PET-OMAD-S (machine-learned potential) run on NaScS2 [R-3m] finished: GH = 35.08 GPa, Hill-averaged Young's modulus = 86.29 GPa, stiffness matrix element C11 = 116.0 GPa, stiffness matrix element C12 = 29.25 GPa, stiffness matrix element C13 = 28.21 GPa, stiffness matrix element C33 = 82.34 GPa
PBEsol run on KRb₃Br₄ [Pm3̄m, no. 221] finished: GH = 7.16 GPa, Hill-averaged Young's modulus = 18.41 GPa, ω_max(Γ) of the simulation cell = 97.17 cm⁻¹, KBr–RbBr mixing energy (Fm3̄m endmembers as reference) = 4.903 meV/atom, VRH Poisson's ratio = 0.285, longitudinal sound speed in the polycrystalline material = 2.700 km/s
PBEsol run on Mg8Sn3Ge [Pm-3m] finished: GH = 29.08 GPa, Hill-averaged Young's modulus = 71.93 GPa, ω_max(Γ) of the simulation cell = 293.2 cm⁻¹, Mg₂Ge–Mg₂Sn mixing energy (Fm3̄m endmembers as reference) = 11.08 meV/atom, VRH Poisson's ratio = 0.237, longitudinal sound speed in the polycrystalline material = 4.891 km/s
PBEsol run on ScYN2 [R3m] finished: GH = 33.21 GPa, Hill-averaged Young's modulus = 91.86 GPa, stiffness matrix element C11 = 191.4 GPa, stiffness matrix element C12 = 103.1 GPa, stiffness matrix element C13 = 92.42 GPa
PBEsol run on Zn₂STe [R3m, no. 160] finished: GH = 27.46 GPa, Hill-averaged Young's modulus = 71.60 GPa, stiffness matrix element C11 = 102.6 GPa, stiffness matrix element C12 = 39.90 GPa, stiffness matrix element C13 = 36.70 GPa
PET-OMAD-S (machine-learned potential) run on TaNbC₂ [P4/nmm, no. 129] finished: GH = 147.4 GPa, Hill-averaged Young's modulus = 378.2 GPa, stiffness matrix element C11 = 476.8 GPa, stiffness matrix element C12 = 262.9 GPa, stiffness matrix element C13 = 132.2 GPa, stiffness matrix element C33 = 603.7 GPa
PET-OMAD-S (machine-learned potential) run on hcp elemental magnesium finished: GH = 19.65 GPa, Hill-averaged Young's modulus = 49.77 GPa, stiffness matrix element C11 = 62.88 GPa, stiffness matrix element C12 = 25.18 GPa, stiffness matrix element C13 = 18.93 GPa, stiffness matrix element C33 = 67.71 GPa; vs experimental value: shear modulus = 16.7 GPa (polycrystal, 99.9+% purity), Young's modulus = 44 GPa (hcp), C11 = 59.7 GPa (hcp, single crystal, 298 K), C12 = 25.6 GPa (single crystal, 298 K, adiabatic, ultrasonic pulse), C13 = 21.7 GPa (single crystal, 298 K, adiabatic, ultrasonic pulse), C33 = 62 GPa (hcp, 298 K)
PET-OMAD-S (machine-learned potential) run on In2AlN3 [P3m1] finished: GH = 61.59 GPa, Hill-averaged Young's modulus = 162.3 GPa, stiffness matrix element C11 = 240.4 GPa, stiffness matrix element C12 = 101.8 GPa, stiffness matrix element C13 = 88.60 GPa, stiffness matrix element C33 = 300.6 GPa
PBEsol run on YKS₂ [R3̄m, no. 166] finished: GH = 30.04 GPa, Hill-averaged Young's modulus = 74.23 GPa, stiffness matrix element C11 = 96.60 GPa, stiffness matrix element C12 = 25.85 GPa, stiffness matrix element C13 = 25.50 GPa
PBEsol run on B3 aluminum monophosphide, -4.5% biaxial strain in the (001) plane finished: GH = 42.90 GPa, Hill-averaged Young's modulus = 113.2 GPa, ΔE vs. the undeformed cell = 35.92 meV/atom, average in-plane stress (tensile positive) = -6.560 GPa, VRH Poisson's ratio = 0.319
PET-OMAD-S (machine-learned potential) run on SnInNb₆ [Pm3̄, no. 200] (remark: doubtful: the cell is unstable against strain in DFT) finished: GH = 37.21 GPa, Hill-averaged Young's modulus = 103.1 GPa, VRH Poisson's ratio = 0.385, longitudinal sound speed in the polycrystalline material = 4.703 km/s, S-wave velocity of the polycrystalline material = 2.031 km/s, θD^el = 259.7 K
PET-OMat-S (machine-learned potential) run on AlRhRuNb [P4mm, no. 99] finished: GH = 72.33 GPa, Hill-averaged Young's modulus = 194.2 GPa, stiffness matrix element C11 = 276.3 GPa, stiffness matrix element C12 = 152.4 GPa, stiffness matrix element C13 = 180.8 GPa, stiffness matrix element C33 = 271.3 GPa
PET-OMAD-S (machine-learned potential) run on rock-salt ZnO [Fm-3m], at 3 GPa finished: GH = 77.03 GPa, Hill-averaged Young's modulus = 205.0 GPa, stiffness matrix element C11 = 278.9 GPa, stiffness matrix element C12 = 162.9 GPa, stiffness matrix element C44 = 93.17 GPa, VRH Poisson's ratio = 0.331; vs experimental value: ZnO (P63mc) at ambient pressure: Young's modulus = 120 GPa (303 K); ZnO (wurtzite, P63mc) at ambient pressure: shear modulus = 45.55 GPa (single crystal, 293 K, Hill average from single-crystal constants, ultrasonic pulse); ZnO (zincite, P63mc) at ambient pressure: Poisson's ratio = 0.357
PET-OMAD-S (machine-learned potential) run on orthorhombic ferrous disulfide finished: GH = 126.5 GPa, Hill-averaged Young's modulus = 301.6 GPa, VRH Poisson's ratio = 0.192, longitudinal sound speed in the polycrystalline material = 8.060 km/s, S-wave velocity of the polycrystalline material = 4.977 km/s, θD^el = 695.1 K; vs experimental value: FeS2 (Pa-3): Debye temperature = 637 K (calorimetric, near 0 K, from T^3 law); FeS2 (pyrite, Pa-3): shear modulus = 125.7 GPa (single crystal, 298 K), Young's modulus = 299.9 GPa, Poisson's ratio = 0.137, longitudinal speed of sound = 8.1 km/s (isotropic polycrystalline average), transverse speed of sound = 5.18 km/s
PBE run on cubic boron monoarsenide [F4̄3m, no. 216] finished: GH = 125.0 GPa, Hill-averaged Young's modulus = 285.0 GPa, stiffness matrix element C11 = 266.7 GPa, stiffness matrix element C12 = 64.57 GPa, stiffness matrix element C44 = 144.1 GPa, ω_max(Γ) of the simulation cell = 713.4 cm⁻¹; vs experimental value: shear modulus = 128 GPa (zinc blende, single crystal, from measured elastic constants), Young's modulus = 388 GPa (cubic, single crystal), C11 = 285 GPa (zinc blende, single crystal, surface acoustic waves and picosecond ultrasonics), C12 = 76 GPa (single crystal, 295 K, picosecond interferometry), C44 = 149 GPa (zinc blende, single crystal, 300 K, picosecond ultrasonics with literature bulk modulus)
PBEsol run on NbTa₂N₃ [R32, no. 155] finished: GH = 246.2 GPa, Hill-averaged Young's modulus = 600.1 GPa, stiffness matrix element C11 = 647.7 GPa, stiffness matrix element C12 = 221.8 GPa, stiffness matrix element C13 = 156.2 GPa, stiffness matrix element C33 = 845.5 GPa